{"compound": "defect chalcopyrite CdAl2S4", "space_group": "I-4", "method": "GGA-PBE", "mean electron mass [m_e]": 0.26}
{"compound": "monoclinic CO2 (carbon dioxide)", "space_group": "C2/c, No. 15", "method": "PBEsol+D3", "mean electron mass [m_e]": 0.95}
{"compound": "monoclinic InSc4AlN6", "space_group": "C2/m, No. 12", "method": "r²SCAN", "mean electron mass [m_e]": 0.43}
{"compound": "tetragonal CoScLiH5", "space_group": "P4/nmm, No. 129", "method": "PW91", "remark": "doubtful: the gap is so narrow that the bands may be inverted", "mean electron mass [m_e]": 0.49}
{"compound": "Mg3Zn3SSe5", "space_group": "Cm", "system": "+1.5% biaxial strain in the (001) plane", "method": "r²SCAN", "mean electron mass [m_e]": 0.17}
{"compound": "tetragonal ordered PbZr0.5Ti0.5O3", "space_group": "I4mm, No. 107", "system": "(001) biaxial strain, ε = -2%", "method": "SCAN", "remark": "doubtful", "mean electron mass [m_e]": 0.94}
{"compound": "Mg2HfGeO6", "space_group": "R3", "method": "vdW-DF-cx", "mean electron mass [m_e]": 0.45}
{"compound": "InGaS2", "space_group": "P-3m1", "system": "on the lattice of InGaSe2", "method": "PBE+D3(BJ)", "mean electron mass [m_e]": 0.17}
{"compound": "tetragonal ordered KTa0.5Nb0.5O3", "space_group": "P4/mmm, No. 123", "method": "GGA-PBEsol", "remark": "doubtful", "mean electron mass [m_e]": 0.39}
{"compound": "trigonal Mg3H4O5", "space_group": "P-3m1, No. 164", "system": "-2% uniaxial deformation along [1-100]", "method": "PBEsol+D3", "mean electron mass [m_e]": 0.43}
{"compound": "monoclinic ordered Si0.5Ge0.5O2", "space_group": "P21, No. 4", "method": "rSCAN", "mean electron mass [m_e]": 0.53}
{"compound": "CsAg3O2", "space_group": "P-3m1", "method": "r²SCAN", "mean electron mass [m_e]": 1.16}
{"compound": "rhombohedral InGaZnO4 (indium gallium zinc oxide)", "space_group": "R3m, No. 160", "system": "(0001) biaxial strain, ε = -1.5%", "method": "GGA-PBE", "mean electron mass [m_e]": 0.19, "measured": "unstrained InGaZnO4 (R-3m): electron mass 0.2 m_e (Seebeck coefficient against carrier density)"}
{"compound": "2H-molybdenum(IV) telluride", "system": "pressure: 1 GPa", "method": "GGA-PBEsol", "mean electron mass [m_e]": 0.46}
{"compound": "rhombohedral ordered Mg0.8Zn0.2O", "space_group": "R-3m, No. 166", "system": "(10-10) biaxial strain, ε = -3%", "method": "GGA-PBE", "mean electron mass [m_e]": 0.38}
{"compound": "trigonal Al3As2Sb", "space_group": "P3m1, No. 156", "system": "(0001) biaxial strain, ε = +0.5%", "method": "LDA", "mean electron mass [m_e]": 0.19}
{"compound": "tetragonal AlIn6P7", "space_group": "I-4m2, No. 119", "system": "(001) biaxial strain, ε = +1.5%", "method": "LDA", "mean electron mass [m_e]": 0.07}
{"compound": "orthorhombic YB3O6 (yttrium metaborate)", "space_group": "Ibam, No. 72", "system": "+2.4% (100) biaxial strain, out-of-plane dimension fixed", "method": "GGA-PBEsol", "mean electron mass [m_e]": 0.94}
{"compound": "orthorhombic ordered Sn0.5Ge0.5Se0.5Te0.5", "space_group": "Pmc21, No. 26", "system": "(100) biaxial strain, ε = +2%", "method": "r²SCAN+rVV10", "mean electron mass [m_e]": 0.26}
{"compound": "orthorhombic AlIn2N3", "space_group": "Cmc21, No. 36", "system": "(100) biaxial strain, ε = -2.4%", "method": "GGA-PBE", "mean electron mass [m_e]": 0.13}
{"compound": "tetragonal ordered Cd0.25Zn0.75S0.5Te0.5", "space_group": "P-4m2, No. 115", "system": "(001) biaxial strain, ε = +1.6%", "method": "LDA", "mean electron mass [m_e]": 0.07}
{"compound": "tetragonal ordered Zr0.5Ti0.5O2", "space_group": "P-4m2, No. 115", "system": "pressure: 10 GPa", "method": "rSCAN", "remark": "doubtful", "mean electron mass [m_e]": 1.07}
{"compound": "Sc2InN3", "space_group": "Immm", "method": "AM05", "mean electron mass [m_e]": 0.41}
{"compound": "SnGe2O6", "space_group": "C2", "method": "GGA-PBE", "mean electron mass [m_e]": 0.41}
{"compound": "monoclinic ordered Hf0.25Ti0.75O2", "space_group": "Cm, No. 8", "system": "(001) biaxial strain, ε = +3.6%", "method": "GFN1-xTB (tight binding)", "mean electron mass [m_e]": 2.71}
{"compound": "rhombohedral ordered InTe0.25Se0.5S0.25", "space_group": "R3m, No. 160", "method": "r²SCAN", "mean electron mass [m_e]": 0.10}
{"compound": "monoclinic ordered Cd0.5Hg0.5InAlO4", "space_group": "Pm, No. 6", "method": "SCAN", "mean electron mass [m_e]": 0.22}
{"compound": "orthorhombic SrTiO3 (strontium titanium trioxide)", "space_group": "Amm2, No. 38", "method": "GLLB-SC", "mean electron mass [m_e]": 0.84, "measured": "SrTiO3 (phase not stated): electron mass 5.1 m_e (7.5e+19 carriers per cm³, 4.2 K, density-of-states, all ellipsoids, n-type hydrogen-reduced, magnetic susceptibility)"}
{"compound": "rhombohedral ordered W0.75Mo0.25O3", "space_group": "R-3, No. 148", "system": "(11-20) biaxial strain, ε = +1%", "method": "GGA-PBE", "remark": "doubtful", "mean electron mass [m_e]": 0.23}
{"compound": "MgZnSe2", "space_group": "P3m1", "method": "r²SCAN", "mean electron mass [m_e]": 0.16}
{"compound": "orthorhombic BiCuBr4", "space_group": "Cmmm, No. 65", "method": "r²SCAN", "mean electron mass [m_e]": 0.36}
{"compound": "HfSiZr2O8", "space_group": "I-42m", "method": "GGA-PBE", "mean electron mass [m_e]": 1.54}